{"compound": "Ba2Pd", "space_group": "#166", "method": "r²SCAN+rVV10", "ΔH_f [eV/atom]": -0.4}
{"compound": "CaPt3O4", "space_group": "#223", "method": "r²SCAN+rVV10", "ΔH_f [eV/atom]": -1.3}
{"compound": "PdB", "space_group": "#194", "method": "GGA-PBE", "ΔH_f [eV/atom]": 0.0}
{"compound": "HfSi3", "space_group": "#63", "method": "r²SCAN", "ΔH_f [eV/atom]": -0.3}
{"compound": "TlPb2Cl4F3", "space_group": "C2/m", "method": "r²SCAN+rVV10", "ΔH_f [eV/atom]": -1.7}
{"compound": "TiPS", "space_group": "#71", "method": "GGA-PBE", "ΔH_f [eV/atom]": -1.1}
{"compound": "hexagonal PtPb", "method": "GGA-PBE", "ΔH_f [eV/atom]": -0.2, "observed": "formation enthalpy = -69.39 kJ/mol, or -0.3596 eV/atom (high-temperature direct synthesis calorimetry)"}
{"compound": "Hf2Ni2Pb", "space_group": "#65", "method": "r²SCAN", "ΔH_f [eV/atom]": -0.4}
{"compound": "CaCeBi2O6", "space_group": "#10", "method": "r²SCAN", "ΔH_f [eV/atom]": -2.4}
{"compound": "ZrRhGe", "space_group": "#62", "method": "r²SCAN", "ΔH_f [eV/atom]": -1.0}
{"compound": "Pr3Pd6Ga2", "space_group": "#71", "method": "r²SCAN", "ΔH_f [eV/atom]": -0.8}
{"compound": "CsTi2S4", "space_group": "#166", "method": "GGA-PBE", "ΔH_f [eV/atom]": -1.4}
{"compound": "LaZnGa", "space_group": "P-6m2", "method": "r²SCAN", "ΔH_f [eV/atom]": -0.6}
{"compound": "BaAl2", "space_group": "P6/mmm", "method": "r²SCAN", "ΔH_f [eV/atom]": -0.3}
{"compound": "Sc3PtGa3Ge2", "space_group": "#189", "method": "r²SCAN", "ΔH_f [eV/atom]": -0.8}
{"compound": "hafnium oxysulfide", "space_group": "#198", "method": "r²SCAN", "ΔH_f [eV/atom]": -2.8}
{"compound": "ScCu4Al8", "space_group": "#139", "method": "r²SCAN", "ΔH_f [eV/atom]": -0.3}
{"compound": "BaCuAu", "space_group": "#187", "method": "GGA-PBE", "ΔH_f [eV/atom]": -0.5}
{"compound": "Sr3Al2Sn2", "space_group": "#71", "method": "GGA-PBE", "ΔH_f [eV/atom]": -0.5}
{"compound": "TlOCl", "space_group": "R-3m", "method": "r²SCAN+rVV10", "ΔH_f [eV/atom]": -0.9}
{"compound": "Cu2Al2SeS3", "space_group": "#5", "method": "HSE06+D3", "ΔH_f [eV/atom]": -0.9}
{"compound": "SrRuIr2B2", "space_group": "#65", "system": "spin polarisation off", "method": "r²SCAN", "ΔH_f [eV/atom]": -0.5}
{"compound": "BaPtCd", "space_group": "#62", "method": "r²SCAN", "ΔH_f [eV/atom]": -0.7}
{"compound": "MoNiSi", "space_group": "Pnma", "method": "r²SCAN", "ΔH_f [eV/atom]": -0.5}